DFT results

## LaSF (P4/nmm)
DFT-LDA results
computed min. direct gap: 1.211 eV
experiment: band gap = 2.8 eV (optical absorption edge)

## Pb6CdSe7 (I4/mmm), -0.5% biaxial strain in the (110) plane
ωB97X results
remark: doubtful: the k-mesh, or the interpolation on it, may be too coarse
computed min. direct gap: 7.594 eV